DFT results

We ran rVV10 on β-GaS (space group P6_3/mmc, no. 194) and found that its atomic volume is 22.3 Å³ per atom. In the lab, it shows a volume of 21.57 Å³/atom (diffraction).